Calculated properties

Formula & Space group & System & experiment & Theory & Remark & Result \\
\hline
orthorhombic Co2NiRh2CuAl6 & Pmm2, orthorhombic & - & - & PBEsol & - & theoretical density 6.846 g/cm³; mean nearest-neighbor separation 2.480 Å; cell parameter a 2.887 Å; lattice constant b 4.122 Å; unit-cell edge length c 12.39 Å; mean Rh-site bond distance (CN = 14) 2.695 Å \\
tetragonal MgZn4O5 & I-4m2, tetragonal & - & Zn0.8Mg0.2O (alloy, Fm-3m): smallest direct gap = 4.73 eV (film, abstract says band gap) & PBE & - & calculated smallest direct gap 1.073 eV \\
B1 HfC & - & - & a = 4.648 Å (B1), density = 12.76 g/cm³ (cubic, theoretical density) & PBEsol & - & cell parameter a 4.605 Å; theoretical density 12.96 g/cm³; mean nearest-neighbor separation 2.303 Å; shortest C–neighbor distance in the first coordination shell 2.303 Å; d_max from C to its first coordination shell 2.303 Å \\
trigonal IrCuAl & P3m1, trigonal & - & - & LDA & doubtful: it includes the strain energy of another functional's geometry & ΔEf -0.19 eV/atom \\
TaWMo2S8 & P3m1 & - & - & PBE+D3(BJ) & - & calculated E_gap 0.00 eV \\
orthorhombic ZrPbSi2O8 & Pmmm, orthorhombic & under an applied pressure of 10 GPa & - & PBE & - & average volume per atom 10.6 Å^3/atom \\
Hf5S2Se8 & P-3m1 & P-3m1 order with 20% unlike pairs & - & HSE06@PBE & - & calculated smallest direct gap 2.140 eV \\
B2 TaRu & - & - & a = 3.187 Å (diffraction); TaRu (L1_0, P4/mmm): density = 14.83 g/cm³ & PBEsol & - & theoretical density 15.11 g/cm³; mean nearest-neighbor separation 2.720 Å; cell parameter a 3.141 Å; mean Ta-site bond distance (CN = 8) 2.720 Å \\
Na2CO3 & C2/m & -1% biaxial strain in the (010) plane & - & PBEsol & - & electron effective mass m* 0.62 mₑ \\
tetragonal LuNbS4 & I-4m2, tetragonal & under an applied pressure of 3 GPa & - & PBEsol & - & average volume per atom 21.4 Å^3/atom \\
cubic AgBi & Fm-3m, cubic & - & - & MACE-MPA-0 (machine-learned potential) & - & average volume per atom 26.6 Å^3/atom \\
tetragonal Zn2TeSe & P-4m2, tetragonal & +1% (100) biaxial strain & unstrained ZnSe0.5Te0.5 (alloy, F-43m): band gap = 2.12 eV & GW (G0W0@PBE) & - & calculated smallest direct gap 1.497 eV \\
Zr2NO & R-3m & at 10 GPa & - & PBEsol & - & relative volume variation -3.901 % \\
trigonal KAuSeO6 & P312, trigonal & under an applied pressure of 12 GPa & - & HSE06 & - & calculated smallest direct gap 2.880 eV \\
In5AlAs6 & P-4m2 & at 6 GPa & - & GLLB-SC & - & electron effective mass m* 0.05 mₑ \\
trigonal SnMoSe4 & P-3m1, trigonal & constrained to the SnMoS4 lattice & - & LDA & doubtful & average DOS within approximately ±0.2 eV of the Fermi level 0.231 states/eV per atom \\